First-principles data

LiCaGaN2 (P21/c), (0 1 0) slab, 13.8 Å thick by HSE06 hybrid DFT => computed direct gap E_g,dir 2.783 eV
FrAuSe (Cmcm) by r2SCAN meta-GGA => computed direct gap E_g,dir 2.106 eV
Ag2CdGeS4 (I-42m), (1 0 0) slab, 8.4 Å thick by HSE06 hybrid DFT => computed direct gap E_g,dir 1.499 eV [experiment: bulk Ag2CdGeS4 (Pna21): band gap 2.32 eV (UV/vis/NIR diffuse reflectance)]
PbSnSe2 (P4/nmm), (100) surface, 4.4 Å film by HISS => computed direct gap E_g,dir 2.142 eV
Bi2O2Se (bismuth oxyselenide) (C2/c), (1 0 0) slab, 16.5 Å thick by BEEF-vdW => computed direct gap E_g,dir 1.630 eV
GeTe2 (germanium ditelluride) (C2/c), (0 0 1) slab, 17.2 Å thick by HSE06 hybrid DFT => computed direct gap E_g,dir 1.122 eV
BaCuBSe3 (C2/m), (0 0 1) slab, 21.2 Å thick by HSE06 hybrid DFT => computed direct gap E_g,dir 1.831 eV
Ba2Zn2SiSn (P-6m2), (11-20) surface, 9.0 Å film by HSE06 hybrid DFT => computed direct gap E_g,dir 0.519 eV
CaHI (calcium hydride iodide) (P4/nmm) by TASK (remark: doubtful: the result may owe much to the strain of another method's geometry) => computed direct gap E_g,dir 4.971 eV
Ag2TeS3 (Cc) by HISS+SOC => computed direct gap E_g,dir 2.890 eV
YScN2 (I41/amd) by HSE06 hybrid DFT => computed direct gap E_g,dir 0.997 eV
Bi2SO6 (C2/c), (001) surface, 3.9 Å film by HISS => computed direct gap E_g,dir 5.682 eV